GGA-PBE predicts that the (110) facet of tetragonal Al2CoIr in P4/mmm, No. 123 (6.2 Å film) has a magnetic moment per atom of 0.1 μ_B/atom.

GGA-PBEsol predicts that HfMoFe4 in P63mc (remark: doubtful) has a magnetic moment per atom of 0.2 μ_B/atom.

GGA-PBEsol predicts that the (010) facet of orthorhombic GaMn2B in Pmn21, No. 31 (19.4 Å film) has a magnetic moment per atom of 1.0 μ_B/atom.

DFT-LDA gives a two-dimensional (2D) nanosheet of rhombohedral CrSiTe3 in R-3, No. 148 (1 layer) a magnetic moment per atom of 0.6 μ_B/atom.

GGA-PBEsol gives the (0001) facet of hexagonal Pr in P63/mmc, No. 194 (5.6 Å film) a magnetic moment per atom of 2.6 μ_B/atom.

r²SCAN predicts that the (10-10) facet of trigonal Fe2Mn in P-3m1, No. 164 (6.8 Å film) has a magnetic moment per atom of 2.4 μ_B/atom.

GGA-PBEsol predicts that the (110) facet of orthorhombic NiPtFe2 in Pmmm, No. 47 (6.4 Å film) has a magnetic moment per atom of 1.7 μ_B/atom.

rev-vdW-DF2 gives a two-dimensional (2D) nanosheet of orthorhombic AlCr3O4Cl4 in Amm2, No. 38 (2 layers) a magnetic moment per atom of 0.8 μ_B/atom.

GGA-PBEsol predicts that the (110) facet of tetragonal CoSi2 in P4/mmm, No. 123 (5.7 Å film) has a magnetic moment per atom of 0.0 μ_B/atom.

GGA-PBEsol gives the (110) facet of tetragonal RuCo in P4/mmm, No. 123 (10.8 Å film) (remark: doubtful) a magnetic moment per atom of 0.3 μ_B/atom.

optB88-vdW gives the (110) facet of B2 FeCo (16.1 Å film) a magnetic moment per atom of 2.2 μ_B/atom.

GGA-PBE gives orthorhombic Fe2BaSe3 in Pnma, No. 62 (remark: not the ground state) a magnetic moment per atom of 1.0 μ_B/atom.

As measured, CrSb2 (I4/mcm) has a saturation moment per atom of 0.4 μB (saturation moment). r²SCAN gives CrSb2 in Pnnm (remark: not the ground state) a magnetic moment per atom of 1.0 μ_B/atom.

GGA-PBEsol predicts that trigonal NiMnTe2 in P-3m1, No. 164 has a magnetic moment per atom of 0.8 μ_B/atom.

GGA-PBE predicts that the (110) facet of L10 GaMn in P4/mmm, No. 123 (5.7 Å film) has a magnetic moment per atom of 1.4 μ_B/atom.

GGA-PBEsol predicts that the (110) facet of tetragonal NiFe2Ru in P4/mmm, No. 123 (8.4 Å film) has a magnetic moment per atom of 1.2 μ_B/atom.

GGA-PBEsol gives a (110)-oriented slab of Nb (about 12 Å thick, with Mn for the outermost Nb) a magnetic moment per atom of 1.4 μ_B/atom.

rev-vdW-DF2 gives a two-dimensional (2D) nanosheet of monoclinic Ni2CdBr6 in C2/m, No. 12 (1 layer) a magnetic moment per atom of 0.4 μ_B/atom.

HSE03 gives a two-dimensional (2D) nanosheet of orthorhombic CrSBr in Pmmn, No. 59 (2 layers) a magnetic moment per atom of 1.0 μ_B/atom.

MS2 gives monoclinic MoBaAsPO8 in Cm, No. 8 a magnetic moment per atom of 0.2 μ_B/atom.

GGA-PBE predicts that the (100) facet of orthorhombic MnCaO3 in Pnma, No. 62 (10.7 Å film) (remark: not the ground state) has a magnetic moment per atom of 0.6 μ_B/atom.

GGA-PBE gives monoclinic TiCoLi2O4 in C2/m, No. 12 (remark: doubtful) a magnetic moment per atom of 0.4 μ_B/atom.

GGA-PBE gives the (110) surface of MnAu2Al in Fm-3m (9.0 Å film) a magnetic moment per atom of 1.0 μ_B/atom.

GGA-PBE gives the (110) facet of Heusler GaMnCo2 in Fm-3m, No. 225 (6.1 Å film) a magnetic moment per atom of 1.2 μ_B/atom.